Compound & Symmetry & System & Theory & Remark & Result & experimental value \\
\hline
LuO$_8$Si$_2$Ta & I$\bar{4}$m2, No. 119 & - & SOGGA & - & calculated maximum bandgap in the neighbourhood of the Fermi energy 3.498 eV; calculated HOMO-LUMO energy gap ΔE$_{HL}$ 3.498 eV & - \\
AsBa$_2$(110) surface & Fm$\bar{3}$m, No. 225 & 10.9 Å film & r2SCAN meta-GGA & - & electronic density of states near the Fermi level (within about 0.2 eV) 0.689 states/eV per atom & - \\
stannite Cu$_2$GeHgTe$_4$ & - & - & HSE12 & - & calculated energy gap 0.6 eV & - \\
Co$_4$Cu$_2$Ni(11$\bar{2}$0) surface & R3m, No. 160 & 3.7 Å film & r²SCAN+rVV10 & doubtful & spin polarization near the Fermi level -61.06 % & - \\
Al$_3$CaGe & P1, No. 1 & - & PET-OMAD-S (machine-learned potential) & - & formation energy per atom -0.2 eV atom⁻¹ & - \\
Bi$_2$OS$_2$ & C2/m, No. 12 & 2D form, 1 layer & DFT-LDA & - & electron affinity (EA) 3.7 eV & - \\
ordered Sn$_{0.5}$Ge$_{0.5}$Se$_{0.5}$Te$_{0.5}$ & Cc, No. 9 & - & MACE-MPA-0 (machine-learned potential) & - & incompressibility 25 GPa & - \\
ordered CaNi$_2$P$_{0.5}$As$_{1.5}$ & P$\bar{4}$m2, No. 115 & sulfur-for-phosphorus substitution, 1 in 4 & HSE06 hybrid DFT & - & substitution energy 0.0 eV & - \\
Co$_3$FeY$_2$ & P6$_3$/mmc, No. 194 & - & HSE06 hybrid DFT & - & calculated energy gap 0.0 eV & - \\
Pt$_4$Ta & C2/m, No. 12 & - & BEEF-vdW & - & electronic density of states near the Fermi level (within about 0.4 eV) 0.968 states/eV per atom & - \\
Br$_2$Cl$_4$Fr$_2$Po & I4/mmm, No. 139 & - & HSE12 & - & average electron effective mass 0.65 m_e & - \\
C$_2$OSc$_8$ & C2/m, No. 12 & neutral vacant carbon site, 33-atom cell, from the pure elements & r2SCAN meta-GGA & - & formation energy E$_f$ 2.1 eV & - \\
Mg2Zn4SSe5 & P3m1 & Al substituting for Zn (site 4 of 4), 25% Al & DFT-LDA & doubtful & cell spin magnetic moment 0.105 Bohr magnetons; largest local spin magnetic moment μ$_{spin}$ 0.024 Bohr magnetons & - \\
GaRh$_5$Y$_6$(001) surface & Immm, No. 71 & 21.7 Å film & HSE06 hybrid DFT & - & electron work function 3.3 eV & - \\
scheelite-type scandium vanadate & I4$_1$/a, No. 88 & chromium-for-vanadium substitution, 1 in 4 & r²SCAN+rVV10 & - & calculated maximum bandgap in the neighbourhood of the Fermi energy 1.144 eV; calculated HOMO-LUMO energy gap ΔE$_{HL}$ 0.592 eV & undoped ScVO4 (I41/amd): optical gap = 3.49 eV (77 K, lowest band of the luminescence excitation spectrum) \\
Au$_2$CuPd$_5$ & I4/mmm, No. 139 & neutral copper antisite on the gold site, 32-atom cell, from the pure elements & r2SCAN meta-GGA & - & formation energy E$_f$ 0.1 eV & - \\
B2 iron monosilicide & - & germanium-for-iron substitution, 1 in 16 & MACE-MPA-0 (machine-learned potential) & - & substitution energy 4.5 eV & - \\
TaS$_2$ (tantalum disulfide) & R$\bar{3}$m, No. 166 & manganese-for-tantalum substitution, 1 in 8 & DFT (PBEsol) & doubtful & cell spin magnetic moment 4.059 Bohr magnetons & - \\
Ag$_2$Pd$_3$Sn(010) surface & C2/m, No. 12 & 4.2 Å film & DFT (PBEsol) & - & electron work function 4.7 eV & - \\
AsPdRu(110) surface & F$\bar{4}$3m, No. 216 & 8.1 Å film & r2SCAN meta-GGA & - & calculated energy gap 0.0 eV & - \\
F$_6$Na$_2$Te & P312, No. 149 & - & WC & - & formation energy per atom -2.4 eV atom⁻¹ & - \\
Fe4CoPt3 & I4/mmm & - & HISS & doubtful: the cells may be in different spin or electronic states, so their differences needn't come from the stated change & net spin moment 2.0 Bohr magnetons per atom & - \\
Mn2Fe3Co2 & C2/m & (110) surface, 11.4 Å film & HSE06 hybrid DFT & doubtful: it includes the strain energy of another functional's geometry & γ$_{surf}$ 2.0 J m-2 & - \\
BHfRh$_3$ & Pm$\bar{3}$m, No. 221 & neutral vacant hafnium site, 35-atom cell, from the pure elements & r2SCAN meta-GGA & - & formation energy E$_f$ 4.6 eV & - \\